Computed values

Crystal & Space group & Case & Method & Remark & Result & experiment \\
\hline
PtNiSi2 (010) surface & Pmc21 & d_slab = 17.3 Å & r²SCAN+rVV10 & - & density of states within about 0.2 eV of the Fermi energy 0.412 states/eV per atom & - \\
A-type Y2O3 (0001) surface & P-3m1 & d_slab = 5.8 Å & WC & doubtful: it includes the strain energy of another functional's geometry & surface energy σ 0.85 J/m2 & Y2O3 (cubic, Ia-3): mean surface energy = 1.66 J/m² (surface enthalpy) \\
Ti3HfCN3 & R3m & Zr substituting for Hf, site fraction 1/4 & r²SCAN+SOC & doubtful: it includes the strain energy of another functional's geometry & energy of substitution 0.04 eV & - \\
TiNbC & P3m1 & - & PBEsol & doubtful: the cell is unstable against strain in DFT & C11 399.9 GPa; C12 99.30 GPa; C13 85.29 GPa; C33 341.8 GPa; C44 -37.10 GPa & - \\
HfO2 & Pca21 & neutral O vacancy (3-fold site), 24-atom cell, O-rich & WC & doubtful: it includes the strain energy of another functional's geometry & formation energy E_f 6.72 eV & - \\
MoCoSi & F-43m & - & LAK & doubtful: the average over energy may be far from the value at the Fermi level itself, and can even change the other way & density of states within about 0.4 eV of the Fermi energy 0.741 states/eV per atom; spin polarization P close to the Fermi level 87.30 % & - \\
AlInO3 & R3c & Zn substituting for In, site fraction 1/8 & PBEsol & doubtful: the moment doesn't fit the electron count, so bands are partly filled on this k-mesh & net μ_spin per cell 0.539 Bohr magnetons; largest atomic spin magnetic moment 0.049 Bohr magnetons & - \\
GaBN2 (11-20) surface & P3m1 & d_slab = 4.3 Å & r2SCAN & - & electron affinity 3.51 eV & - \\
WMoCuAl5 & P4/mmm & neutral Mo-on-Cu antisite, 32-atom cell, from the pure elements & PBE & - & formation energy E_f 1.25 eV & - \\
WMoGeSi3 & Amm2 & - & r2SCAN & - & density of states within about 0.2 eV of the Fermi energy 0.075 states/eV per atom & - \\
ordered InSe0.75S0.25 & P3m1 & Br substituting for S, site fraction 1/4 & LDA & doubtful: the moment doesn't fit the electron count, so bands are partly filled on this k-mesh & net μ_spin per cell 0.549 Bohr magnetons; largest atomic spin magnetic moment 0.074 Bohr magnetons & - \\
WSi2 & Fmmm & - & PBEsol & - & density of states within about 0.4 eV of the Fermi energy 0.129 states/eV per atom; direction-averaged Drude plasma frequency 2.793 eV; directionally averaged resistivity–mean free path product 46.63 10⁻¹⁶ Ω m² & WSi2 (I4/mmm): plasma energy = 1.8 eV (along c, optical) \\
Ba2LaCu3O6 & P4/mmm & neutral O vacancy (5-fold site), pure-element reservoirs, 24-atom supercell & AM05 & doubtful: it includes the strain energy of another functional's geometry & formation energy E_f 4.37 eV & - \\
Se & P3121 & neutral O at an interstitial site, 27-atom host supercell & PBE+D3(BJ) & - & maximum host-atom displacement 0.475 Å & - \\
InSe & R3m & sheet, 3 layers & HSE03 & - & computed electronic band gap 1.36 eV & InSe (gamma, layered, R3m): optical gap = 1.9 eV (few layers, 2 layers, photoluminescence) \\
NbW3S5Se3 & Cm & neutral antisite S on the Se sublattice (next to 3 W), pure-element reservoirs, 24-atom supercell & rev-vdW-DF2 & doubtful: it includes the strain energy of another functional's geometry & formation energy E_f -0.67 eV & - \\
rock-salt HfN (001) surface & Fm-3m & d_slab = 4.5 Å & RPBE & - & computed electronic band gap 0.00 eV & bulk HfN (Fm-3m): band gap = 0 eV (a metal, no gap) \\
ZrSeTe & P-3m1 & - & LDA & - & density of states within about 0.4 eV of the Fermi energy 0.265 states/eV per atom & - \\
1T-SnSSe & - & isolated sheet, 5-layer slab & HSE06@PBE & doubtful & ionization potential 6.84 eV & - \\
SnSi2Ge3 & P3m1 & Mg substituting for Sn (site 1 of 2), 1 in 8 & r2SCAN & - & a-axis lattice constant 4.007 Å; c lattice constant 20.30 Å; ⟨dNN⟩ (dopant site, 4-fold coordination) 2.538 Å; relative change in volume per atom -0.745 % & - \\
Mg5CdSeTe5 & Cm & - & r2SCAN & doubtful: it includes the strain energy of another functional's geometry & ΔEf -1.03 eV atom⁻¹ & - \\
NiGe & - & (100) film, about 8 Å thick, with Si for the outermost Ge & PBE+SOC & - & vacuum work function 4.60 eV & - \\
Hf4AlN3 & P63/mmc & C substituting for N (site 1 of 2), 16.7% C & PW91 & - & density of states within about 0.4 eV of the Fermi energy 0.244 states/eV per atom & - \\
Nb2CN & P-3m1 & Ta substituting for Nb, under +2% of biaxial strain in the (0001) plane, 1 in 18 & PBEsol & - & density of states within about 0.4 eV of the Fermi energy 0.425 states/eV per atom & - \\